Computed values

According to HSE, Al2Cr3NbC2 (No. 156) has a mean atomic volume of 11.6 Å³/atom.

According to HSE12s, Pt3Mo (No. 221) has a net magnetization of 0.57 μB per atom.

At the TM level, Sn2Cu3Ag3 (No. 47) (remark: doubtful: it includes the strain energy of another functional's geometry) shows an enthalpy of formation of 0.02 eV/atom.

According to GGA-PBEsol, calcium peroxide (CaO2) (No. 205) has a m_h* (harmonic average over directions) of 1.823 mₑ.

At the r²SCAN level, ZnCr2N (No. 194) shows a bulk modulus of 148 GPa.

At the rev-vdW-DF2 level, Zr3MoSe6Te2 (No. 156) (under 4.5 GPa) shows a mean atomic volume of 22.6 Å³/atom.

At the DFT-LDA level, GaRu2Sc3 (No. 123) (remark: doubtful: it includes the strain energy of another functional's geometry) shows an enthalpy of formation of -0.63 eV/atom.

At the r2SCAN+rVV10 level, Mo2ZrSnS8 (P2/m) shows a density of states N(E) averaged over approximately E_F ± 0.4 eV of 0.418 states/eV per atom.

In experiments on LaTaO4 (Cmc21), a = 3.946, b = 14.706, c = 5.664 Å (diffraction, on the paper's own axes). According to HSE, LaTaO4 (Cmc21) has a lattice constant a of 3.941 Å, a lattice constant b of 14.80 Å, a cell length c of 5.630 Å, a mass density of 7.765 g/cm^3, a mean distance to the closest neighbouring atom of 2.020 Å and a shortest O–neighbor distance in the first coordination shell of 1.901 Å.

When Nb2O5 (α) is measured, the electron mass is 4 m_e (oxygen-deficient, n-type, Seebeck effect). According to GGA-PBEsol, N-niobium pentoxide (-2.4% equibiaxial strain in (001)) (remark: doubtful: the cell isn't fully relaxed) has an electron effective mass m* of 0.72 mₑ.

According to SevenNet-0 (machine-learned potential), AgCu2RhMg4 (No. 166) has a C44 of 17.30 GPa, a ν_VRH of 0.385, an isotropic aggregate V_P of 4.295 km s⁻¹, a speed of sound (shear waves, polycrystal) of 1.861 km s⁻¹ and a Θ_D (elastic) of 247.6 K.

At the r²SCAN level, Cu4Ni8Nb3Ta (No. 42) (under 10 GPa) shows a longest Ni–X distance (X = first-shell neighbor) of 2.609 Å and a ΔV/V_0 of -4.138 %.

According to PET-OMat-S (machine-learned potential), Co5In2Ni (R3m) (-2% biaxial strain in the (10-10) plane) has a strain energy E_s of 5.621 meV atom⁻¹ and a mean in-plane normal stress in the tension-positive convention of -3.136 GPa.

At the r2SCAN+rVV10 level, Al8Y3Ca (No. 160) (remark: doubtful: it includes the strain energy of another functional's geometry) shows an enthalpy of formation of -0.53 eV/atom.

According to GGA-PBEsol, Zn3P2O8 (No. 2) (-1.5% [010] uniaxial strain) has a theoretical E_gap of 3.28 eV.

According to SevenNet-0 (machine-learned potential), NiV (No. 51) has a lowest Γ-point phonon frequency excluding acoustic modes (imaginary reported as negative) of 39.52 cm⁻¹.

According to SevenNet-0 (machine-learned potential), Ni2Fe2Co3 (R3m) has a C44 of 36.87 GPa, a ν_VRH of 0.356, an isotropic aggregate V_P of 5.326 km s⁻¹, a speed of sound (shear waves, polycrystal) of 2.517 km s⁻¹ and a Θ_D (elastic) of 379.6 K.

At the PET-OMat-S (machine-learned potential) level, FeCaAs2O6 (No. 146) shows a mean atomic volume of 15.3 Å³/atom.

According to r²SCAN, Nb3W (Immm) has a mass density of 11.03 g/cm^3, a mean distance to the closest neighbouring atom of 2.793 Å, a lattice constant a of 3.252 Å, a lattice constant b of 4.607 Å, a cell length c of 9.292 Å and a mean bond length between the Nb site and its 8 nearest neighbours of 2.837 Å.

According to HSE, PbSb2S4 (R-3m) (remark: doubtful: it includes the strain energy of another functional's geometry) has an enthalpy of formation of -0.25 eV/atom.

In experiments on unstrained Al4SiC4 (hexagonal wurtzite-type Al4SiC4, P63mc), the smallest direct gap is 3.2 eV (phase modulated spectroscopic ellipsometry). At the CAM-B3LYP level, Al4SiC4 (P63mc) (-3% biaxial strain in the (0001) plane) shows a theoretical minimum vertical band gap of 5.924 eV.

According to GGA-PBEsol, zirconium dodecaboride (ZrB12) (No. 225) (-1.2% equibiaxial strain in (111)) has a lowest Γ-point phonon frequency excluding acoustic modes (imaginary reported as negative) of 178.6 cm⁻¹.

At the r²SCAN level, cadmium cyanamide (CdCN2) (No. 122) shows an electron effective mass m* of 0.77 mₑ.

According to HSE06+D3(BJ), oxammite (C2H10N2O5) has a theoretical minimum vertical band gap of 5.144 eV and a m_h* (harmonic average over directions) of 4.676 mₑ.